Crystal  Space group  System  Functional  Result  measured
tantalum dihydride  P6<sub>3</sub>mc, no. 186  element: H  PBEsol, harmonic  lowest zone-centre optic phonon wavenumber calculated with PBEsol (negative when imaginary) 121 cm-1; ω<sub>max</sub>(Γ) (PBEsol, no NAC) 1532 cm-1; lowest cell-doubling zone-boundary phonon frequency from PBEsol (imaginary frequencies given as negative) 81 cm-1; largest imaginary phonon frequency from PBEsol (shown as negative, 0 if none) 0 cm-1; upper edge of the PBEsol phonon spectrum 1560 cm-1; ⟨ω<sub>ph</sub>⟩ from PBEsol 871 cm-1  -
Li2O2  P-6m2  -  PBEsol, harmonic  lowest zone-centre optic phonon wavenumber calculated with PBEsol (negative when imaginary) 225 cm-1; ω<sub>max</sub>(Γ) (PBEsol, no NAC) 835 cm-1; lowest cell-doubling zone-boundary phonon frequency from PBEsol (imaginary frequencies given as negative) 62 cm-1; largest imaginary phonon frequency from PBEsol (shown as negative, 0 if none) 0 cm-1; upper edge of the PBEsol phonon spectrum 841 cm-1; ⟨ω<sub>ph</sub>⟩ from PBEsol 389 cm-1  Li2O2 (P63/mmc): highest zone-centre phonon 788 cm⁻¹ (powder, Raman)
Cs2MgZnCl6  Fm-3m  -  PBEsol, harmonic  lowest zone-centre optic phonon wavenumber calculated with PBEsol (negative when imaginary) 58 cm-1; ω<sub>max</sub>(Γ) (PBEsol, no NAC) 278 cm-1; lowest cell-doubling zone-boundary phonon frequency from PBEsol (imaginary frequencies given as negative) 47 cm-1; largest imaginary phonon frequency from PBEsol (shown as negative, 0 if none) 0 cm-1; upper edge of the PBEsol phonon spectrum 307 cm-1; ⟨ω<sub>ph</sub>⟩ from PBEsol 128 cm-1  -
HgIn  R-3m  -  PBEsol, harmonic  lowest zone-centre optic phonon wavenumber calculated with PBEsol (negative when imaginary) 66 cm-1; ω<sub>max</sub>(Γ) (PBEsol, no NAC) 129 cm-1; lowest cell-doubling zone-boundary phonon frequency from PBEsol (imaginary frequencies given as negative) -1 cm-1; upper edge of the PBEsol phonon spectrum 129 cm-1  -
lithium azide  C2/m, no. 12  -  PBEsol, harmonic  lowest zone-centre optic phonon wavenumber calculated with PBEsol (negative when imaginary) 122 cm-1; ω<sub>max</sub>(Γ) (PBEsol, no NAC) 2117 cm-1; lowest cell-doubling zone-boundary phonon frequency from PBEsol (imaginary frequencies given as negative) 74 cm-1; largest imaginary phonon frequency from PBEsol (shown as negative, 0 if none) 0 cm-1; upper edge of the PBEsol phonon spectrum 2117 cm-1; ⟨ω<sub>ph</sub>⟩ from PBEsol 471 cm-1  -
Co2Si2Tb  No. 139  -  PBEsol, harmonic  lowest zone-centre optic phonon wavenumber calculated with PBEsol (negative when imaginary) 151 cm-1; ω<sub>max</sub>(Γ) (PBEsol, no NAC) 411 cm-1; lowest cell-doubling zone-boundary phonon frequency from PBEsol (imaginary frequencies given as negative) 100 cm-1; largest imaginary phonon frequency from PBEsol (shown as negative, 0 if none) 0 cm-1; upper edge of the PBEsol phonon spectrum 411 cm-1; ⟨ω<sub>ph</sub>⟩ from PBEsol 256 cm-1  -
kesterite copper zinc germanium sulfide  -  -  PBEsol, harmonic  lowest zone-centre optic phonon wavenumber calculated with PBEsol (negative when imaginary) 81 cm-1; ω<sub>max</sub>(Γ) (PBEsol, no NAC) 363 cm-1; lowest cell-doubling zone-boundary phonon frequency from PBEsol (imaginary frequencies given as negative) 66 cm-1; largest imaginary phonon frequency from PBEsol (shown as negative, 0 if none) 0 cm-1; upper edge of the PBEsol phonon spectrum 381 cm-1; ⟨ω<sub>ph</sub>⟩ from PBEsol 214 cm-1  -
LaAu2  I4/mmm  -  PBEsol, harmonic  lowest zone-centre optic phonon wavenumber calculated with PBEsol (negative when imaginary) 59 cm-1; ω<sub>max</sub>(Γ) (PBEsol, no NAC) 135 cm-1; lowest cell-doubling zone-boundary phonon frequency from PBEsol (imaginary frequencies given as negative) 23 cm-1; largest imaginary phonon frequency from PBEsol (shown as negative, 0 if none) 0 cm-1; upper edge of the PBEsol phonon spectrum 143 cm-1; ⟨ω<sub>ph</sub>⟩ from PBEsol 76 cm-1  -
Bi<sub>2</sub>AgKS<sub>4</sub>  C2/m, no. 12  element: Ag  PBEsol, harmonic  lowest zone-centre optic phonon wavenumber calculated with PBEsol (negative when imaginary) 25 cm-1; ω<sub>max</sub>(Γ) (PBEsol, no NAC) 260 cm-1; lowest cell-doubling zone-boundary phonon frequency from PBEsol (imaginary frequencies given as negative) 16 cm-1; largest imaginary phonon frequency from PBEsol (shown as negative, 0 if none) 0 cm-1; upper edge of the PBEsol phonon spectrum 279 cm-1; ⟨ω<sub>ph</sub>⟩ from PBEsol 133 cm-1  -
Ti<sub>2</sub>CN  R-3m, no. 166  -  PBEsol, harmonic  lowest zone-centre optic phonon wavenumber calculated with PBEsol (negative when imaginary) 234 cm-1; ω<sub>max</sub>(Γ) (PBEsol, no NAC) 712 cm-1; lowest cell-doubling zone-boundary phonon frequency from PBEsol (imaginary frequencies given as negative) 162 cm-1; largest imaginary phonon frequency from PBEsol (shown as negative, 0 if none) 0 cm-1; upper edge of the PBEsol phonon spectrum 712 cm-1; ⟨ω<sub>ph</sub>⟩ from PBEsol 428 cm-1  -
Zn<sub>3</sub>Ir<sub>2</sub>Th  P6/mmm, no. 191  element: Zn  PBEsol, harmonic  lowest zone-centre optic phonon wavenumber calculated with PBEsol (negative when imaginary) 86 cm-1; ω<sub>max</sub>(Γ) (PBEsol, no NAC) 257 cm-1; lowest cell-doubling zone-boundary phonon frequency from PBEsol (imaginary frequencies given as negative) 44 cm-1; largest imaginary phonon frequency from PBEsol (shown as negative, 0 if none) 0 cm-1; upper edge of the PBEsol phonon spectrum 257 cm-1; ⟨ω<sub>ph</sub>⟩ from PBEsol 130 cm-1  -
Rb<sub>2</sub>SrTe<sub>2</sub>O<sub>6</sub>  R-3, no. 148  -  PBEsol, harmonic  lowest zone-centre optic phonon wavenumber calculated with PBEsol (negative when imaginary) 54 cm-1; ω<sub>max</sub>(Γ) (PBEsol, no NAC) 726 cm-1; lowest cell-doubling zone-boundary phonon frequency from PBEsol (imaginary frequencies given as negative) 31 cm-1; largest imaginary phonon frequency from PBEsol (shown as negative, 0 if none) 0 cm-1; upper edge of the PBEsol phonon spectrum 738 cm-1; ⟨ω<sub>ph</sub>⟩ from PBEsol 251 cm-1  -
CoO2H  R-3m  -  PBEsol, harmonic  lowest zone-centre optic phonon wavenumber calculated with PBEsol (negative when imaginary) -333 cm-1; ω<sub>max</sub>(Γ) (PBEsol, no NAC) 1300 cm-1; lowest cell-doubling zone-boundary phonon frequency from PBEsol (imaginary frequencies given as negative) -508 cm-1; largest imaginary phonon frequency from PBEsol (shown as negative, 0 if none) -508 cm-1; upper edge of the PBEsol phonon spectrum 1627 cm-1  -
Pt5TlP  P4/mmm  -  PBEsol, harmonic  lowest zone-centre optic phonon wavenumber calculated with PBEsol (negative when imaginary) 51 cm-1; ω<sub>max</sub>(Γ) (PBEsol, no NAC) 347 cm-1; lowest cell-doubling zone-boundary phonon frequency from PBEsol (imaginary frequencies given as negative) -27 cm-1; largest imaginary phonon frequency from PBEsol (shown as negative, 0 if none) -27 cm-1; upper edge of the PBEsol phonon spectrum 349 cm-1  -
AuSc<sub>2</sub>Si<sub>2</sub>  I4/mmm, no. 139  element: Au  PBEsol, harmonic  lowest zone-centre optic phonon wavenumber calculated with PBEsol (negative when imaginary) 92 cm-1; ω<sub>max</sub>(Γ) (PBEsol, no NAC) 383 cm-1; lowest cell-doubling zone-boundary phonon frequency from PBEsol (imaginary frequencies given as negative) 38 cm-1; largest imaginary phonon frequency from PBEsol (shown as negative, 0 if none) 0 cm-1; upper edge of the PBEsol phonon spectrum 411 cm-1; ⟨ω<sub>ph</sub>⟩ from PBEsol 190 cm-1  -
ZnOs<sub>2</sub>W  Fm-3m, no. 225  element: Zn  PBEsol, harmonic  lowest zone-centre optic phonon wavenumber calculated with PBEsol (negative when imaginary) 125 cm-1; ω<sub>max</sub>(Γ) (PBEsol, no NAC) 210 cm-1; lowest cell-doubling zone-boundary phonon frequency from PBEsol (imaginary frequencies given as negative) 48 cm-1; largest imaginary phonon frequency from PBEsol (shown as negative, 0 if none) 0 cm-1; upper edge of the PBEsol phonon spectrum 237 cm-1; ⟨ω<sub>ph</sub>⟩ from PBEsol 154 cm-1  -
Zn<sub>2</sub>Pd<sub>3</sub>TiH  P4/mmm, no. 123  -  PBEsol, harmonic  lowest zone-centre optic phonon wavenumber calculated with PBEsol (negative when imaginary) 82 cm-1; ω<sub>max</sub>(Γ) (PBEsol, no NAC) 1052 cm-1; lowest cell-doubling zone-boundary phonon frequency from PBEsol (imaginary frequencies given as negative) 45 cm-1; largest imaginary phonon frequency from PBEsol (shown as negative, 0 if none) 0 cm-1; upper edge of the PBEsol phonon spectrum 1131 cm-1; ⟨ω<sub>ph</sub>⟩ from PBEsol 268 cm-1  -
CoLi<sub>2</sub>F<sub>4</sub>  C2/m, no. 12  -  PBEsol, harmonic  lowest zone-centre optic phonon wavenumber calculated with PBEsol (negative when imaginary) 114 cm-1; ω<sub>max</sub>(Γ) (PBEsol, no NAC) 524 cm-1; lowest cell-doubling zone-boundary phonon frequency from PBEsol (imaginary frequencies given as negative) 44 cm-1; largest imaginary phonon frequency from PBEsol (shown as negative, 0 if none) 0 cm-1; upper edge of the PBEsol phonon spectrum 616 cm-1; ⟨ω<sub>ph</sub>⟩ from PBEsol 292 cm-1  -
tin(II) monofluorophosphate  P1, no. 1  -  PBEsol, harmonic  lowest zone-centre optic phonon wavenumber calculated with PBEsol (negative when imaginary) 35 cm-1; ω<sub>max</sub>(Γ) (PBEsol, no NAC) 1133 cm-1; lowest cell-doubling zone-boundary phonon frequency from PBEsol (imaginary frequencies given as negative) 14 cm-1; upper edge of the PBEsol phonon spectrum 1183 cm-1  -
BaMn2O6Sm  No. 123  -  PBEsol, harmonic  lowest zone-centre optic phonon wavenumber calculated with PBEsol (negative when imaginary) -21 cm-1; ω<sub>max</sub>(Γ) (PBEsol, no NAC) 631 cm-1; lowest cell-doubling zone-boundary phonon frequency from PBEsol (imaginary frequencies given as negative) -140 cm-1; largest imaginary phonon frequency from PBEsol (shown as negative, 0 if none) -140 cm-1; upper edge of the PBEsol phonon spectrum 663 cm-1  -
Pd<sub>2</sub>SrH<sub>3</sub>  I4/mmm, no. 139  element: H  PBEsol, harmonic  lowest zone-centre optic phonon wavenumber calculated with PBEsol (negative when imaginary) 109 cm-1; ω<sub>max</sub>(Γ) (PBEsol, no NAC) 1056 cm-1; lowest cell-doubling zone-boundary phonon frequency from PBEsol (imaginary frequencies given as negative) -46 cm-1; upper edge of the PBEsol phonon spectrum 1096 cm-1  -
L12 InLa<sub>3</sub>  -  -  PBEsol, harmonic  lowest zone-centre optic phonon wavenumber calculated with PBEsol (negative when imaginary) 44 cm-1; ω<sub>max</sub>(Γ) (PBEsol, no NAC) 105 cm-1; lowest cell-doubling zone-boundary phonon frequency from PBEsol (imaginary frequencies given as negative) 30 cm-1; largest imaginary phonon frequency from PBEsol (shown as negative, 0 if none) 0 cm-1; upper edge of the PBEsol phonon spectrum 108 cm-1; ⟨ω<sub>ph</sub>⟩ from PBEsol 70 cm-1  -
YAg3Zn2  P6/mmm  element: Y  PBEsol, harmonic  lowest zone-centre optic phonon wavenumber calculated with PBEsol (negative when imaginary) 27 cm-1; ω<sub>max</sub>(Γ) (PBEsol, no NAC) 233 cm-1; lowest cell-doubling zone-boundary phonon frequency from PBEsol (imaginary frequencies given as negative) -28 cm-1; largest imaginary phonon frequency from PBEsol (shown as negative, 0 if none) -28 cm-1; upper edge of the PBEsol phonon spectrum 262 cm-1  -
NaCoC<sub>2</sub>O<sub>6</sub>  R-3, no. 148  -  PBEsol, harmonic  lowest zone-centre optic phonon wavenumber calculated with PBEsol (negative when imaginary) 180 cm-1; ω<sub>max</sub>(Γ) (PBEsol, no NAC) 1416 cm-1; lowest cell-doubling zone-boundary phonon frequency from PBEsol (imaginary frequencies given as negative) 63 cm-1; largest imaginary phonon frequency from PBEsol (shown as negative, 0 if none) 0 cm-1; upper edge of the PBEsol phonon spectrum 1471 cm-1; ⟨ω<sub>ph</sub>⟩ from PBEsol 579 cm-1  -